When Ba2F12Ni3 (No. 148) is calculated with r2SCAN+U, the energy of formation is -2.83 eV/atom.

When BrIn (No. 221) is calculated with HSE06 hybrid DFT, the theoretical least direct gap is 1.40 eV. As measured, BrIn (Cmcm) has a smallest direct gap of 2.33 eV (2 K, polarised reflection).

When Be4Cr3O13 (No. 81) is calculated with HSE06 hybrid DFT, the theoretical band gap is 4.17 eV.

When YCl3 (C2/m) is calculated with G0W0 with the Bethe-Salpeter equation (from r2SCAN), the energy of the lowest direct exciton by G0W0 and the Bethe-Salpeter equation is 6.38 eV and the theoretical binding energy of the exciton that the optical gap counts is 1.41 eV.